Experimentally, unstrained ZnO (P63mc) has a volume of 11.80 Å³/atom (diffraction). Within DFT-PBEsol, rock-salt ZnO (Fm-3m) (+1.5% biaxial strain in the (110) plane) is found to have a cell volume per atom of 9.9 Å^3/atom. Within PET-OMAD-S (machine-learned potential), SnS2 (tin disulfide) (Fd-3m) is found to have a cell volume per atom of 22.9 Å^3/atom. Within DFT-r2SCAN, ordered Mg0.25Hg0.75Te (P-43m) is found to have a cell volume per atom of 35.1 Å^3/atom. Within EAM (force field), Co9Ti2Ta (P-3m1) is found to have a cell volume per atom of 12.6 Å^3/atom. Within DFT-PBEsol, Lu2Sc2InN5 (R3m) is found to have a cell volume per atom of 12.2 Å^3/atom. Pd4Mo (R-3m) was studied in DFT-PBEsol, where its cell volume per atom equals 14.6 Å^3/atom. In the lab, TaN (P-62m) at ambient pressure shows a volume of 11.34 Å³/atom (diffraction). TaN (tantalum nitride) (P-62m) (at 8 GPa) was studied in vdW-DF3-opt2, where its cell volume per atom equals 11.1 Å^3/atom. W3Te4 (P6_3/m) (+3% uniaxial strain along [1-100]) was studied in PET-OMat-S (machine-learned potential), where its cell volume per atom equals 25.4 Å^3/atom. MgVO2 (C2/m) (-1% uniaxial strain along [100]) was studied in DFT-HSE06, where its cell volume per atom equals 9.5 Å^3/atom. Within AM05, ScTiCu4SiAl (P4/mmm) is found to have a cell volume per atom of 13.4 Å^3/atom. Measurements on YVO4 (I41/amd) at ambient pressure find a volume of 13.28 Å³/atom (diffraction). wakefieldite (yttrium orthovanadate) (at 1.5 GPa) was studied in PET-OMAD-S+D3(BJ) (machine-learned potential), where its cell volume per atom equals 12.8 Å^3/atom. Within MACE-MPA-0 (machine-learned potential), Ca4Pt2FeNiN2 (I4/mmm) (-1.6% biaxial strain in the (001) plane) is found to have a cell volume per atom of 17.1 Å^3/atom. Within DFT-r2SCAN, chalcopyrite-type CuPN2 is found to have a cell volume per atom of 9.5 Å^3/atom. Within DFT-HSE06, TlGaSrS4 (P4/nbm) is found to have a cell volume per atom of 25.2 Å^3/atom. As measured, MnIr (P4/mmm) has a volume of 13.53 Å³/atom (diffraction). Within DFT-r2SCAN, CuAu-I-type MnIr is found to have a cell volume per atom of 13.7 Å^3/atom. AlB4N5 (I-4m2) (at 5 GPa) was studied in PET-MAD-S 1.6 (machine-learned potential), where its cell volume per atom equals 6.6 Å^3/atom. CdHgSTe (P3m1) was studied in DFT-PBEsol, where its cell volume per atom equals 29.5 Å^3/atom. SrAl2S4 (strontium thioaluminate) (I422) (+0.8% biaxial strain in the (110) plane) was studied in r²SCAN+D3(BJ), where its cell volume per atom equals 23.4 Å^3/atom. Measurements on NiSe2 (Pa-3) find a volume of 17.67 Å³/atom (diffraction). NiSe2 (P-3m1) was studied in r²SCAN+D3(BJ), where its cell volume per atom equals 17.9 Å^3/atom. SnHgAg2S4 (I-42m) was studied in PET-MAD-S 1.6 (machine-learned potential), where its cell volume per atom equals 24.8 Å^3/atom. SrHOI (P6_3mc) (-3% biaxial strain in the (0001) plane) was studied in DFT-PBEsol, where its cell volume per atom equals 20.9 Å^3/atom. PbSi5C4Ge2 (P3m1) was studied in PET-MAD-S 1.6 (machine-learned potential), where its cell volume per atom equals 14.8 Å^3/atom. Cu2SiO3 (Cmc2_1) was studied in rVV10, where its cell volume per atom equals 13.3 Å^3/atom. HgGeTe (P3m1) was studied in DFT (LDA), where its cell volume per atom equals 25.1 Å^3/atom. Within DFT-PBEsol, ZnTi2N (P6_3/mmc) (-1% biaxial strain in the (0001) plane) is found to have a cell volume per atom of 12.6 Å^3/atom. Within PET-OMAD-S (machine-learned potential), Al3GaN3As (P3m1) (-2.4% biaxial strain in the (0001) plane) is found to have a cell volume per atom of 12.8 Å^3/atom. Within DFT-HSE06, AuLa3S6 (P-1) (-2.4% biaxial strain in the (001) plane) is found to have a cell volume per atom of 25.5 Å^3/atom. LuCuGe (P63mc) was studied in r²SCAN+SOC, where its cell volume per atom equals 17.6 Å^3/atom. Within DFT-HSE06, Cs2H2TeSe (P1) is found to have a cell volume per atom of 38.4 Å^3/atom. Within SevenNet-l3i5 (machine-learned potential), In2Ga2PSb3 (Cm) (at 6 GPa) is found to have a cell volume per atom of 27.2 Å^3/atom. Within r²SCAN+D3(BJ), AgYTe2 (P2_12_12_1) is found to have a cell volume per atom of 29.3 Å^3/atom. Sr4GeSI2 (P2/m) was studied in DFT-r2SCAN, where its cell volume per atom equals 35.6 Å^3/atom.